DFT results

(11-20) NbCrAlC surface (No. 187), 7.4 Å thick layer / PBEsol (remark: doubtful) / work function 3.80 eV
NbSe2 (niobium diselenide), 2D sheet / PBE / work function 5.53 eV
(0 0 1) fcc lithium surface, 10.8 Å thick layer / SCAN / work function 3.11 eV [experimental value: Li (phase not stated): work function = 2.9 eV (polycrystal, flagged as not well substantiated, field emission)]
MnFeP2Te6, sheet / HSEsol (remark: doubtful: this k-mesh is coarse for a metal) / work function 5.00 eV
(1 0 0) FeCoSi2 surface (No. 4), 4.4 Å thick layer / r2SCAN (remark: doubtful) / work function 4.43 eV
Zr2PtCu, (110) slab, thickness ≈ 9 Å, Ag substituted for the outermost Cu / PBEsol / work function 3.85 eV
Ru2GeSi (Pmn21), (100) surface, 8.9 Å film / PBEsol / work function 4.59 eV
(0 0 1) rock-salt cadmium oxide surface, 14.1 Å thick layer / LDA (remark: doubtful) / work function 5.20 eV
BO2N (No. 25), 2D sheet, 2-layer stack / PBE+D3(BJ) (remark: doubtful) / work function 7.54 eV
AuBr (gold(I) bromide), Te-on-Br substitution in a sheet, 25% Te doping / WC (remark: doubtful: the cells may differ in a second way, such as a distortion that only some of them made, so their differences needn't come from the stated change) / work function 5.36 eV
(0001) ZnAg3 surface (No. 194), 9.3 Å thick layer / r2SCAN (remark: doubtful) / work function 4.58 eV
SrSi2 (strontium disilicide), (11-20) slab, thickness ≈ 10 Å, Ca substituted for the outermost Sr / PBEsol / work function 4.00 eV
Ge3Si2C (Imm2), (100) surface, 7.2 Å film / PBE / work function 4.63 eV
CdI2-type vanadium ditelluride, 2D sheet, 1L / r2SCAN+rVV10 (remark: doubtful) / work function 4.70 eV [experimental value: VTe2 (P-3m1): work function = 4.7 eV (film, 1 layer, (001) face, 300 K, synchrotron photoemission)]
(11-20) ordered W0.25Mo0.75N surface (No. 187), 4.3 Å thick layer / PBEsol / work function 4.16 eV
AgInSn (Cm), (010) surface, 4.3 Å film / PBE / work function 4.05 eV
Sn3Ge3H2, sheet, with Cl for the outermost H / PBE / work function 5.77 eV
2H-niobium disulfide, 2D sheet, 2-layer stack / PBE+D3(BJ) / work function 6.11 eV
LaI (lanthanum monoiodide) (No. 194), (11-20) surface plane, 8.0 Å thick layer / PBEsol / work function 2.21 eV
CaSi2 (calcium disilicide), (11-20) slab, thickness ≈ 12 Å, Ba substituted for the outermost Ca / PBEsol+D3(BJ) / work function 3.03 eV
hexagonal graphite (carbon), 2D sheet, 2-layer stack / rVV10 (remark: doubtful) / work function 4.34 eV [experimental value: C (graphene, P63/mmc): work function = 4.6 eV (monolayer)]
Ti (titanium), (0001) slab, thickness ≈ 9 Å, Ag substituted for the outermost Ti / PBE / work function 3.88 eV
ThTl3 (Pm-3m), (111) surface, 8.2 Å film / PBEsol / work function 3.84 eV
(1 1 0) niobium iron antimonide half-Heusler surface, 6.2 Å thick layer / PBEsol / work function 4.22 eV
(1 1 0) Hf3CN2 surface (No. 139), 9.2 Å thick layer / r2SCAN / work function 2.40 eV
(1 1 0) Ti2CN surface (No. 123), 8.5 Å thick layer / LDA / work function 3.93 eV
ordered HfTe1.5S1.5, I-on-Te substitution (site 3 of 3) in a sheet, at an equibiaxial in-plane strain of +1%, 1 of every 12 replaced / PBEsol / work function 4.78 eV
(0 1 0) SnSi2CGe2 surface (No. 44), 7.7 Å thick layer / PBE / work function 4.90 eV
ZrSnSe4 (No. 12), 2D sheet, 4-layer stack / vdW-DF-cx / work function 5.95 eV
TiPtSi2 (Pmn21), (100) surface, 8.0 Å film / PBE / work function 4.50 eV
Ti2Sn2MoSe10 (No. 5), 2D sheet, 1L / rev-vdW-DF2 / work function 5.65 eV
ordered Ga0.25Al0.75, (100) slab, thickness ≈ 13 Å, indexed as {211} in the underlying cubic cell, In substituted for the outermost Ga / PBEsol / work function 4.03 eV